Simulation summary

DFT (r2SCAN) gives filled skutterudite LaFe₄As₁₂ a Bader volume averaged over La sites of 19.6 Å^3, a Bader volume averaged over Fe sites of 11.2 Å^3 and a Bader volume averaged over As sites of 18.5 Å^3.

DFT (r2SCAN) gives Y₃Cu₈Zn [R3m, No. 160] an ε_2 at 0.5 eV excluding the intraband (Drude) term of 105, an ε_2 at 0.75 eV excluding the intraband (Drude) term of 62, an ε_2 at 1 eV excluding the intraband (Drude) term of 43, an ε_2 at 1.25 eV excluding the intraband (Drude) term of 31, an ε_2 at 1.5 eV excluding the intraband (Drude) term of 22 and an ε_2 at 2 eV excluding the intraband (Drude) term of 15.

r2SCAN+rVV10 gives Rb4MnS4 [P42/nmc] an on-site magnetic moment m_Mn of 2.75 μB and an on-site magnetic moment m_S of -0.03 μB.

DFT (r2SCAN) predicts that Sc₃Sn₇ [Cmmm, No. 65] has a worst-axis ρ_0λ of 36.8 ×10⁻¹⁶ Ω m².

DFT (r2SCAN) predicts that LaMg4Zn2 [P42/mnm] has an average QTAIM charge of La of 1.33 e, an average QTAIM charge of Mg of 1.13 e and an average QTAIM charge of Zn of -2.87 e.

DFT (r2SCAN) predicts that Na2Pb3ZrS6 [C2/m] has a Zr quadrupolar coupling magnitude of 21.4 MHz and a max. NQR freq. (Zr) of 6.41 MHz.

DFT (r2SCAN) predicts that Ca₂Mg₃ [P4/mmm, No. 123] has an unscreened plasma energy of the conduction electrons of 5.08 eV, a minimum principal-axis bare plasma energy ħω_p,min of 4.94 eV, a lowest plasmon energy of 9.89 eV, a localized surface plasmon resonance quality factor −ε_1/ε_2 at 633 nm of 1.5, an absorptance averaged over the solar spectrum in the opaque limit of 23 % and a VLT (10 nm film) of 42 %.

DFT (r2SCAN) predicts that WCrFe [Imma, No. 74] has a modulus of rigidity (G) of 112 GPa, an E of 290 GPa, a Poisson ratio of 0.29, a theoretical density of 12.7 g/cm3, a bulk modulus of elasticity of 230 GPa and a universal elastic anisotropy index of 0.22.

r2SCAN+rVV10 predicts that Sr₂SeS [R3m, No. 160] has an average QTAIM charge of Sr of 1.50 e, an average QTAIM charge of Se of -1.48 e and an average QTAIM charge of S of -1.53 e.

r2SCAN+U+rVV10 gives NaAgMoBr6 [P-31c] a 300 K effective density of valence-band states N_V of 1.7e+20 cm⁻³, a VB1–VB2 splitting in the spin channel of the VBM of 0.00 eV and an absolute energy difference between the majority- and minority-spin VBMs of 0.13 eV.

DFT (r2SCAN) gives MgCd₃O₄ [Cmmm, No. 65] an elastic modulus c44 of 64.5 GPa, an elastic modulus c55 of 57.5 GPa and an elastic modulus c66 of 66.7 GPa.

DFT (r2SCAN) gives K₂Na₃AuO₄ [C2/m, No. 12] a d_NN(Au–O) of 2.04 Å, a d_NN(Na–O) of 2.29 Å and a d_NN(K–O) of 2.62 Å.

DFT (r2SCAN) gives Ca₃Au₂Ga₉ [Immm, No. 71] a nearest-neighbour Ga–Ga distance of 2.53 Å, a d_NN(Au–Ga) of 2.65 Å and a d_NN(Ca–Ga) of 3.11 Å.

r2SCAN+rVV10 predicts that Ba₃CrU₂S₉ [P3̄m1, No. 164] has a DOS at E_F with SOC of 0.27 per eV per atom.

DFT (r2SCAN) gives Zr₂Ir₂Ga [Immm, No. 71] a formation energy per atom of -0.88 eV/atom.

r2SCAN+rVV10 predicts that TeS₇Br₂ [Pnma, No. 62] has an E_above_hull of 0.0 meV/atom, an E_coh of 2.81 eV/atom, a theoretical density of 3.04 g/cm3 and a SOC-corrected formation energy of -0.103 eV/atom.

DFT (r2SCAN) gives Gd2Ti2O7 [Cmc21] a formation energy per atom of -3.56 eV/atom. Measurements on Gd2Ti2O7 (Fd-3m) find a formation enthalpy of -3823 kJ/mol (high-temperature oxide melt solution calorimetry).

DFT (r2SCAN) gives LiAm(CN₂)₂ [P2₁/m, No. 11] a 300 K effective density of valence-band states N_V of 5.2e+19 cm⁻³, a VB1–VB2 splitting in the spin channel of the VBM of 0.00 eV and an absolute energy difference between the majority- and minority-spin VBMs of 1.03 eV.

DFT (r2SCAN) predicts that Sc₃Pd₂Ga₃ [P6̄2m, No. 189] has a computed band-gap energy of 0.00 eV.

DFT (r2SCAN) gives Am2ON [R-3m] a 6d-projected local density of states at the Fermi level per eV per americium atom of 0.15, a 5f-projected local density of states at the Fermi level per eV per americium atom of 0.95, a 2p-projected local density of states at the Fermi level per eV per oxygen atom of 0.079 and a 2p-projected local density of states at the Fermi level per eV per nitrogen atom of 0.17.

DFT (r2SCAN) predicts that Y₄PtAu₃ [Pmm2, No. 25] has a formation energy per atom of -1.06 eV/atom.

hybrid DFT (HSE06) gives PmScNpO₆ [P3̄1c, No. 163] (remark: 4f levels left out) a computed band-gap energy of 3.89 eV.

DFT (r2SCAN) gives Ca₃PuS₄ [P4/mmm, No. 123] an intraband plasma frequency of 1.12 eV, a root mean square (RMS) electron velocity on the Fermi surface of 2.37 ×10⁵ m/s, a ρ·λ of 101 ×10⁻¹⁶ Ω m², a lowest free-carrier plasma energy of 0.29 eV, a ħω_p (max) of 1.36 eV and a resistivity × MFP along the best axis of 69.7 ×10⁻¹⁶ Ω m².

DFT (r2SCAN) predicts that Na₃PaNp₂N₆ [C2/m, No. 12] has a d_NN(Np–N) of 2.03 Å, a d_NN(Pa–N) of 2.14 Å and a d_NN(Na–N) of 2.56 Å.